Simulation summary

- beta-CuCNS [P6₃mc, hexagonal], -1.6% uniaxial strain parallel to [11̄00]: r2SCAN0 calculated band gap 3.88 eV [experimental value: unstrained CuCNS (P63mc): band gap = 3.6 eV]
- trigonal SnW₂Se₈ [P3̄m1, trigonal]: HSEsol calculated band gap 0.00 eV
- monoclinic C₅FeO₅ [C2/c, monoclinic], at 1 gigapascals: LDA+U calculated band gap 3.52 eV
- monoclinic H₄NiO₂Br₂ [C2/m, monoclinic]: HSE06 calculated band gap 3.51 eV